Computed values

RbSbS2 (P-1) | r2SCAN+rVV10 | elastic constant (C45) -0.3 GPa | elastic constant (C46) -1.0 GPa | elastic constant (C56) -1.5 GPa
Mg2Au2Zn (Immm) | r2SCAN | absorption of a small sphere in water (400 to 700 nm) 17 μm²/μm³ | absorption of a small sphere in water (700 to 1350 nm) 3.6 μm²/μm³
orthorhombic Au4 Ge2 Sc3 Si2 (Immm) | r2SCAN | formation energy -0.60 eV per atom
monoclinic Ac2 Tb1 Te6 Tl3 (C2/m) | r2SCAN+rVV10 shifted to the HSE06 gap (remark: 4f levels left out) | calculated onset above band gap 0.96 eV | onset of direct absorption at 10 per μm 2.91 eV | direct absorption at 589 nm 0.051 per μm | efficiency of an ideal solar cell 0.5 μm thick by direct absorption 8.1 %
monoclinic Al2 Am1 Cl8 (P2/c) | r2SCAN+rVV10 | mean Bader charge (Al) 2.46 e | mean Bader charge (Am) 1.58 e | mean Bader charge (Cl) -0.81 e
monoclinic Ba6 I3 N2 P1 (C2/m) | r2SCAN+rVV10 | field gradient Vzz (P) 1.60 ×10²¹ V/m² | field gradient's asymmetry (P) 0.05 | field gradient Vzz (N) 0.50 ×10²¹ V/m² | field gradient's asymmetry (N) 0.20 | quadrupole coupling size (N) 0.248 MHz | highest NQR line (N) 0.198 MHz
C8H14O5 (P21) | r2SCAN+rVV10 | electron density of states mass 2.2 m_e | effective density of conduction states at 300 K 8e+19 per cm³ | distance to the next conduction band 0.28 eV | hole mass 3.7 m_e | hole density of states mass 3.5 m_e | effective density of valence states at 300 K 1.6e+20 per cm³
trigonal Bi2 Pd1 Pt1 (P-3m1) | r2SCAN (remark: metallic, and in good metals electrons carry most of the heat) | bulk over shear modulus 3.81 | longitudinal sound speed 3.33 km/s | transverse sound speed 1.47 km/s | mean sound speed 1.66 km/s | Debye temperature 174 K | minimum lattice thermal conductivity 0.43 W/(m K); vs expt.: Bi2 Pd1 Pt1 (alloy, hexagonal NiAs type, Pd and Pt randomly sharing one site, P63/mmc): Debye temperature 165 K (calorimetric, specific heat)
triclinic C28H28N2O4 (P-1) | r2SCAN+rVV10 | formation energy -0.12 eV per atom
YbMoO4Cl (P-1) | r2SCAN | mean Bader basin volume (Yb) 12.6 Å³ | mean Bader basin volume (Mo) 10.7 Å³ | mean Bader basin volume (O) 15.9 Å³ | mean Bader basin volume (Cl) 30.0 Å³
MnVP2O7 (C2) | r2SCAN+U | mean Bader charge (Mn) 1.61 e | mean Bader charge (V) 1.60 e | mean Bader charge (P) 3.90 e | mean Bader charge (O) -1.57 e
triclinic Ag2 Cl8 Rb1 Re1 (P-1) | r2SCAN+rVV10 | sizes of spin moments (with spin-orbit coupling, Re) 1.57 μB | net spin moment (with spin-orbit coupling) 1.95 μB per formula unit